Simulation summary

LDA run on KAlC2O6 [R-3] finished: formation enthalpy = -2.21 eV per atom
PBEsol run on tetragonal Al4PAs2Sb [I-4] (remark: without LO-TO splitting) finished: top zone-centre optical mode = 390 cm⁻¹
r2SCAN run on trigonal Cd4Sn2SeTe5 [P3m1] finished: B0 = 52 GPa
LDA run on cubic RuWV2 [Fm-3m], at a pressure of 3 GPa finished: density of states within about 0.2 eV of the Fermi energy = 0.591 states/eV per atom, Fermi velocity averaged over the Fermi surface = 3.107 10⁵ m/s
PBEsol run on rhombohedral AuBa2N [R3m] (remark: without LO-TO splitting) finished: top zone-centre optical mode = 339 cm⁻¹
PBEsol run on rhombohedral In4BNP4 [R3m] finished: volume per atom = 20.4 Å³ per atom
r2SCAN run on Be5Hf [P6/mmm] finished: density = 6.115 g/cm³, average nearest-neighbor distance = 2.232 Å, unit-cell edge length a = 4.516 Å, cell parameter along the c axis = 3.437 Å, ⟨d⟩ from the Hf site to its 18 NNs = 2.761 Å; vs observed: density 6.006 g/cm³ (X-ray density), a = 4.519, c = 3.465 Å (D2d)
LDA run on cubic Co5Zr [F-43m] finished: volume per atom = 11.7 Å³ per atom
PET-OMAD-S (machine-learned potential) run on trigonal BaSi2, at a pressure of 6 GPa finished: volume per atom = 22.3 Å³ per atom; vs observed: BaSi2 (P-3m1) at ambient pressure: volume 25.20 Å³/atom (diffraction)
HSE06 run on rhombohedral GaVF6 [R-3], +1.5% isotropic strain within the (0001) plane finished: volume per atom = 13.1 Å³ per atom
SG4 run on tetragonal Al6PdCa [P4/mmm], -1.6% isotropic strain within the (001) plane (remark: without LO-TO splitting) finished: top zone-centre optical mode = 404 cm⁻¹
CAM-B3LYP run on FrNaSe [P4/nmm] finished: calculated VBM–CBM gap = 5.11 eV